With rSCAN, we obtain for Al5Ni4Pt in No. 83 (-3% isotropic strain within the (001) plane) a density of states within about 0.2 eV of the Fermi energy of 0.384 states/eV per atom.
With evGW@r2SCAN, we obtain for CdSeTeZn in No. 160 a calculated bandgap energy of 1.06 eV.
With SCAN+rVV10, we obtain for AgAlY in No. 12 a V/N of 21.0 Å³/atom.
With PBEsol+SOC, we obtain for FeBr2 (iron(II) bromide) in No. 12 (remark: not the ground state) a density of states within about 0.4 eV of the Fermi energy of 1.040 states/eV per atom, a highest spin moment of any atom of 3.436 μB and a largest magnitude of the atomic orbital moment μ_L of 0.106 μB. Measurements on FeBr2 (P-3m1) find an ordered moment of 3.9 μB (for Fe).
Calculations on Au3Hf5 in No. 123 with r²SCAN yield a V/N of 19.9 Å³/atom.
Calculations on Al3As2BP2 in No. 35 with GGA-PBEsol (remark: doubtful) yield an orientationally averaged electronic relative permittivity ε_r,∞ of 10.34 and a long-wavelength refractive index n_∞ averaged over polarisation directions of 3.215.
With HSE, we obtain for Pd3Rh in No. 47 (remark: doubtful: it includes the strain energy of another functional's geometry) a total energy with respect to the Pmmn structure of -37.64 meV per atom.
Calculations on Cu3Hf2Pt3 in No. 47 (pressure: 1.5 GPa) with r²SCAN yield an a-axis length of 3.953 Å, a b lattice parameter of 4.005 Å, a c lattice constant of 7.635 Å, a volumetric mass density of 15.56 g/cm³, an avg. NN distance r_NN of 2.742 Å and a shortest Pt nearest-neighbour distance of 2.743 Å.
With HSE, we obtain for AlCTa2 MAX phase a calculated bandgap energy of 0.00 eV. In experiments on it, the band gap is 0 eV (211 MAX phase, a metal, no gap).
With r²SCAN, we obtain for HfRh5 in No. 65 (at the lattice parameters of TiRh5) an avg. NN distance r_NN of 2.668 Å and an avg. NN distance at the Hf site (12 neighbors) of 2.716 Å.
Calculations on Al3Co2Mn in No. 139 with GGA-PBEsol yield a V/N of 11.6 Å³/atom.
With GFN1-xTB (tight binding), we obtain for Mo3SSe5 in No. 8 (-1.5% isotropic strain within the (001) plane) an electron band mass of 0.88 m₀.
Calculations on CdCl6Rh in No. 148 with SevenNet-0 (machine-learned potential) yield a wavenumber of the lowest-lying optical phonon at the Brillouin zone centre (negative if imaginary) of 48.83 cm-1.
With r²SCAN, we obtain for Co2Sc2Zr3 in No. 12 (pressure: 4.5 GPa) a V/N of 18.7 Å³/atom.
Calculations on C4H5N3O5 in No. 2 (ε_biax = -3.6% in the (001) plane, all other strains zero) with r2SCAN+D3(BJ) (remark: doubtful) yield an electron band mass of 6.73 m₀.
Calculations on CoGeMn in No. 194 (-0.75% [11-20] uniaxial strain) with SOGGA yield a net magnetic moment μ of 0.95 μB/atom. Measurements on unstrained CoGeMn (Ni2In type, P63/mmc) find a saturation moment per atom of 0.9 μB.